Calculated properties

At the SevenNet-0+D3(BJ) (machine-learned potential) level, ScLaBaO4 in No. 107 (remark: without LO-TO splitting) shows a highest phonon wavenumber at q = 0 (without LO–TO splitting) of 534 cm^-1.
According to CHGNet 0.3.0 (machine-learned potential), Cd3SeTe2 in No. 164 (at 1 GPa) has a volume of 26.8 Å³ per atom.
According to GGA-PBE, Ag in Fm-3m has an avg. Fermi velocity vF of 14.03 10⁵ m/s, a polycrystalline shear modulus in the Voigt-Reuss-Hill approximation of 28.93 GPa, an E_Hill of 78.64 GPa, a stiffness matrix element C11 of 113.9 GPa, a stiffness matrix element C12 of 82.72 GPa and a stiffness matrix element C44 of 43.75 GPa. Measurements on it find a shear modulus of 30.3 GPa (293 K, isotropic aggregate), a Young's modulus of 83 GPa (bulk reference value), a C11 of 120 GPa (fcc, single crystal, 298 K), a C12 of 93.4 GPa (single crystal, 293 K) and a C44 of 46.12 GPa (300 K, adiabatic).
According to SCAN, NiSi in No. 59 has a density of states within about 0.2 eV of the Fermi energy of 0.266 states/eV per atom and an avg. Fermi velocity vF of 6.062 10⁵ m/s.
According to DFT-LDA, RbPbI2Br in Pmmm (at 4 GPa) has a length of lattice vector a of 3.968 Å, a cell length b of 5.472 Å, a lattice parameter c of 8.056 Å, a density of 5.946 g cm⁻³, a mean nearest-neighbour (NN) spacing of 3.080 Å and a min. Rb–1NN distance of 3.773 Å.
At the r²SCAN level, Zr2Pb4Sb2O13 in No. 44 (at 3 GPa) shows a largest Zr–ligand distance in the first coordination shell of 2.103 Å and a volumetric change of -2.022 %.
According to DFT-LDA, ZnGeN2 in R3m (remark: doubtful: it includes the strain energy of another functional's geometry) has a heat of formation of -0.31 eV atom⁻¹.
At the PBE+D3(BJ) level, HfZrCl8 in P2 (+0.75% biaxial strain in the (001) plane) shows a computed smallest direct gap of 3.634 eV.